Within revPBE, a neutral tungsten monovacancy (V_W) in a sheet of WSeTe (36-atom simulation cell) (remark: doubtful) is found to have a work function φ of 4.8 eV.
Within revPBE, a neutral Ga vacancy in fluorite-type PtGa2 (space group Fm-3m) (24-atom cell) (remark: doubtful) is found to have a DOS near EF (about ±0.4 eV) of 0.367 states/eV per atom.
Within GGA-PBE, vacancy-ordered double perovskite cesium hexaiodostannate is found to have an average volume per atom of 49 Å^3/atom. Experimentally, it has a volume of 43.67 Å³/atom (293 K, diffraction).
Nb4CN4 (space group I4/m) was studied in PET-OMAD-S (machine-learned potential), where its arithmetic mean of the Voigt and Reuss shear moduli equals 140.2 GPa, its E_VRH equals 356.8 GPa, its C11 equals 471.8 GPa, its C12 equals 109.5 GPa, its C13 equals 145.4 GPa and its C33 equals 637.0 GPa.